Formula  Symmetry  System  lab value  Method  Remark  Highest optical phonon frequency at Γ [cm-1]
lead hafnium zirconium oxide Pb₃HfZr₂O₉  P4/mmm  -  -  SevenNet-l3i5 (machine-learned potential)  without LO-TO splitting  718
ordered CdS₀.₂Se₀.₆Te₀.₂  Imm2  -  -  PET-OMat-S (machine-learned potential)  without LO-TO splitting  240
SnSiO4  P321  -  -  rigid-ion Morse (force field)  without LO-TO splitting  1046
ordered In₀.₅Al₀.₅P₀.₅As₀.₅  R3m  +3% biaxial strain in the (0001) plane, other dimensions held  -  DFT (PBEsol)  without LO-TO splitting  343
ZnS  F-43m  on the lattice of ZnSe  unstrained ZnS (F-43m): highest zone-centre phonon 278 cm⁻¹ (at 16 K, by Raman scattering)  DFT-LDA  without LO-TO splitting  221
β-quartz O₂Si  -  +4.5% biaxial strain in the (0001) plane, other dimensions held  unstrained O2Si (P42/mnm): highest zone-centre phonon 966.2 cm⁻¹ (Raman)  non-SCC DFTB (tight binding)  without LO-TO splitting  1099
tin oxide SnO₂  P4₂/nmc  on the lattice of ZrO2  unstrained SnO2 (rutile, P42/mnm): highest zone-centre phonon 779.2 cm⁻¹ (powder, Raman)  vdW-DF-cx  without LO-TO splitting  695
LiAu₂ intermetallic  P-3m1  -  -  DFT (PBE)  without LO-TO splitting  400
titanium rhenium silicide TiReSi  P-62m  -  -  DFT (PBE)  without LO-TO splitting  470
sodium germanide NaGe₂  P-3m1  -  -  DFT (PBE)  without LO-TO splitting  244
ordered MgS₀.₈Te₀.₂  I-4m2  -  -  PET-MAD-S 1.6 (machine-learned potential)  without LO-TO splitting  395
Sb₂Te₃  R-3m  +4.5% uniaxial strain along [11-20]  unstrained Sb2Te3 (rhombohedral layered tetradymite type, R-3m): highest zone-centre phonon 165.3 cm⁻¹ (single crystal, 300 K, Raman spectroscopy)  PET-OMat-S+D3(BJ) (machine-learned potential)  without LO-TO splitting  158
ZrCd₂ intermetallic  I4/mmm  +1.5% biaxial strain in the (001) plane  -  PET-OMAD-S (machine-learned potential)  without LO-TO splitting  160
cesium rubidium oxide CsRbO  F-43m  -1.5% biaxial strain in the (001) plane, other dimensions held  -  DFT (PBEsol)  without LO-TO splitting  168
WO3  Pm-3m  +0.8% uniaxial strain along [001]  -  DFT-LDA  without LO-TO splitting  603
K3Sb  P63/mmc  at 4.5 GPa  -  r2SCAN meta-GGA  without LO-TO splitting  179
W2MoSi6  C222  -1% biaxial strain in the (010) plane  -  DFT (PBEsol)  without LO-TO splitting  436
magnesium zinc sulfide MgZn₂S₃  P3m1  -  -  DFT-LDA  without LO-TO splitting  390
CI₄Mg₄  I4/mmm  -  -  SevenNet-l3i5 (machine-learned potential)  doubtful: it relaxed to a cell whose proportions differ from the given one's by over 8%; without LO-TO splitting  437
Li₆O₈SiW  P-42m  -  -  PET-OMAD-S (machine-learned potential)  without LO-TO splitting  939
Mg2AsBr  R-3m  -  -  MACE-MPA-0 (machine-learned potential)  without LO-TO splitting  261
ordered Mg₀.₂₅Cd₀.₂₅Zn₀.₅O  Amm2  +0.8% uniaxial strain along [010]  -  DFT (PBEsol)  without LO-TO splitting  576
O₃SiZn  C2/m  +3% uniaxial strain along [010]  -  DFT (PBE)  without LO-TO splitting  879
NiCu3  Fm-3m  -  -  DFT (PBE)  without LO-TO splitting  245